Computed values

compound	symmetry	system	functional	remark	result	expt.
Zn5S4Te	#119	-	PET-OMAD-S (machine-learned potential)	without LO-TO splitting	ω_max(Γ) 313 cm-1	-
IrPdO4	#65	+2.25% equibiaxial strain in (001), other strain components zero	HSE06	-	lowest zone-centre optic mode frequency (negative when imaginary) 128.3 cm-1	-
chlorine	#69	pressurized to 2 GPa	LDA	-	lowest zone-centre optic mode frequency (negative when imaginary) 16.70 cm-1	-
Zn7Se6Te	#160	-	PBEsol	-	formation energy per atom -0.62 eV atom⁻¹	-
Na2Te5	#12	-	r2SCAN	-	volume per atom 34.3 Å^3/atom	-
Hf6N2O	#162	-	TM	-	calculated bandgap energy 0.00 eV	-
Ca2In2S5	#164	+1.6% isotropic strain within the (0001) plane	Hartree-Fock	-	calculated bandgap energy 7.91 eV	-
Au2CdSnSeSTe2	#8	-	r2SCAN	-	mean distance between the gold site and the 4 closest atoms 2.676 angstrom	-
Cs2NaRhF6	#225	+1.5% isotropic strain within the (001) plane	rSCAN	-	calculated minimum direct energy gap 2.429 eV	-
AgAlSe2	P63/mmc	-	r2SCAN	-	total (electronic + ionic) dielectric constant 10.0	-
Ca3SrNb2O9	#164	-	r²SCAN+rVV10	-	formation energy per atom -3.08 eV atom⁻¹	-
Ta4CuAu2	Cmmm	-	EAM (force field)	without LO-TO splitting	ω_max(Γ) 249 cm-1	-
Ac4SeS3Cl4	#215	-	EV93	-	me* 0.77 m0	-
antiperovskite Mg3NBi	-	-	PBEsol	-	K0 78 GPa	-
L12 MnNi3	-	-	LDA	-	lowest zone-centre optic mode frequency (negative when imaginary) 224.5 cm-1	-
La2CP3	#44	-	AM05	doubtful: it includes the strain energy of another functional's geometry	formation energy per atom -0.67 eV atom⁻¹	-
CdHgSe2	#31	-	HSE06	-	calculated bandgap energy 0.64 eV	-
pyrite platinum pernitride	-	+2.4% isotropic strain within the (001) plane	r²SCAN+D3(BJ)-ATM	-	lowest zone-centre optic mode frequency (negative when imaginary) 169.3 cm-1; mean electronic dielectric constant ε∞ 20.92; polarization-averaged long-wavelength refractive index 4.574	-
Li2YInSeS3	Pm	-	GW (G0W0@r²SCAN)	-	calculated minimum direct energy gap 2.382 eV	-
Zn5S2Te3	#119	-	HSE06	-	calculated minimum direct energy gap 2.157 eV	-
Na2ThAs2	#164	-1.2% isotropic strain within the (11-20) plane	PET-OMat-S (machine-learned potential)	-	lowest zone-centre optic mode frequency (negative when imaginary) 101.8 cm-1	-
tungsten thiotetrachloride	#2	pressurized to 1.5 GPa	r²SCAN+D3(BJ)	-	distance from sulfur to the furthest atom in its first coordination sphere 2.080 angstrom; relative volume variation -9.067 %	-
TiFeCoIn	#216	-	vdW-DF2	-	N(E) within ~0.2 eV of EF 0.404 states/eV per atom; average Fermi velocity 1.806 10⁵ m/s; GH 71.18 GPa; aggregate Young's modulus Y (VRH) 183.3 GPa; C11 233.9 GPa; C12 98.95 GPa	-
GeSe	Cmcm	-	r²SCAN+rVV10	-	volume per atom 26.2 Å^3/atom	GeSe (Pnma): volume = 22.91 Å³/atom (diffraction)
NaAsSe2	#166	-	PBEsol	-	lowest zone-centre optic mode frequency (negative when imaginary) 88.61 cm-1	-
NbVMo2	#44	-	PBEsol	-	K0 233 GPa	-
Ni2Co3	#139	-	LDA	-	N(E) within ~0.2 eV of EF 1.294 states/eV per atom; spin polarisation of the electronic states near the Fermi level -72.95 %; maximum local spin moment 1.688 μB	-
Pd3Au	#166	-	PBEsol	-	volume per atom 15.1 Å^3/atom	-
RhPt5	#65	+3% isotropic strain within the (010) plane	PBEsol+DMFT	-	largest local d moment surviving at long times in the paramagnet 0.290 μB; maximum equal-time d-shell moment 1.310 μB; quasiparticle mass renormalisation 1.083	-
Al5N2PAs2	R3m	-	r2SCAN	without LO-TO splitting	ω_max(Γ) 717 cm-1	-
Mg2SnSiN4	#121	pressurized to 20 GPa	r2SCAN	-	lowest zone-centre optic mode frequency (negative when imaginary) 206.2 cm-1; isotropic average of the lattice thermal conductivity tensor at room temperature 62.92 W/m-K; κL perpendicular to c at room temperature 68.48 W/m-K; c-axis phonon thermal conductivity κph at room temperature 51.79 W/m-K; average lattice thermal conductivity of the isotopically pure crystal at room temperature 71.55 W/m-K	-
BaSrGa	#216	-	HISS	-	lowest zone-centre optic mode frequency (negative when imaginary) 94.32 cm-1	-